DFT results

DFT (LDA) predicts that orthorhombic germanium(II) sulfide has an incompressibility of 45 GPa. Measurements on it find a bulk modulus of 40.7 GPa (alpha-SnS type). SevenNet-l3i5 (machine-learned potential) predicts that RhCo (space group Fd-3m, no. 227) has a shear sound speed (polycrystalline) of 2.778 km s⁻¹ and a Debye temperature from elastic constants of 396.8 K. LAK gives a 2D sheet of hafnium(IV) sulfide a conduction band minimum below the vacuum level of 4.9 eV. DFT-PBEsol gives Na2PtH6 (space group Fm-3m, no. 225) (+3% biaxial strain in the (001) plane, other dimensions held) a static relative permittivity of 8. DFT-PBE gives zinc germanium dinitride (space group P21/c, no. 14) (+1% uniaxial strain along [100]) a longest Zn bond length in the first coordination shell of 2.114 Å and an average lateral strain of -0.238 %. GFN1-xTB (tight binding) predicts that GeSi5N8 (space group Pm, no. 6) (+2.4% biaxial strain in the (010) plane) has a V/N of 12 Å^3/atom. PW91 gives SnWO5 (space group I4mm) a computed bandgap of 1.6 eV. MEAM (force field) gives Ni3Cu (space group I4/mmm, no. 139) a V/N of 11 Å^3/atom. mBJ predicts that HfSnGe2O8 (space group I-4, no. 82) has a computed lowest direct bandgap of 4.044 eV. vdW-DF-cx gives BeCuO2 (space group I-42d, no. 122) (remark: doubtful: it includes the strain energy of another functional's geometry) a formation energy per atom of -1.7 eV atom⁻¹. rVV10 predicts that PdSeS (space group P21/c, no. 14) (+1% uniaxial strain along [001], other dimensions held) has a min. optical phonon freq. at Γ (imag. as negative) of 28.15 cm^-1. DFT (LDA) predicts that ZnCd3Te4 (space group P-43m, no. 215) has a min. optical phonon freq. at Γ (imag. as negative) of 38.88 cm^-1. PET-OMat-S (machine-learned potential) gives X1-lutetium monosilicate (-0.75% biaxial strain in the (001) plane) a V/N of 12 Å^3/atom. In experiments on unstrained Lu2SiO5 (P21/c), the volume is 12.04 Å³/atom (diffraction). DFT-r2SCAN predicts that YScGaN3 (space group P3m1, no. 156) has an elastic stiffness constant C13 of 95.78 GPa, an elastic stiffness constant C33 of 396.8 GPa, an elastic stiffness constant C44 of 83.54 GPa, a Hill-averaged Poisson ratio of 0.323, a polycrystalline P-wave velocity of 7.224 km s⁻¹ and a shear sound speed (polycrystalline) of 3.693 km s⁻¹. PET-OMat-S (machine-learned potential) predicts that a 2D sheet of HfMoS4 (+1.5% biaxial strain in its plane) has an E(ε) − E(0) of 5.594 meV atom⁻¹ and an average in-plane stress (tensile positive) of 1.812 N/m. DFT-PBEsol predicts that RbNaH2O2 (space group Pm, no. 6) (remark: without LO-TO splitting) has a highest Γ-point phonon frequency of 3717 cm^-1.